{"compound": "cubic KNbO₃", "method": "LAK", "formation energy [eV/atom]": -2.76, "expt.": "KNbO3 (orthorhombic perovskite, Amm2): formation enthalpy = -1336 kJ/mol (powder, 298 K, oxide melt solution calorimetry with thermochemical cycle)"}
{"compound": "W2CuAl5", "space_group": "P4/mmm", "system": "+0.8% biaxial strain in the (110) plane", "method": "PBE", "remark": "doubtful", "strain normal to the (110) plane [%]": -0.244}
{"compound": "orthorhombic Ba3 Hf1 O9 Ti2", "space_group": "Amm2", "system": "uniaxial strain ∥ [001]: +2.4%", "method": "HSE06", "calculated band gap [eV]": 4.20}
{"compound": "cubic Ag2 Au1", "space_group": "Fm3̄m", "method": "PBEsol", "density [g/cm³]": 11.23, "mean distance to the nearest neighbour [Å]": 2.706, "lattice constant a [Å]": 6.249, "mean distance from the Ag site to its 4 nearest neighbours [Å]": 2.706}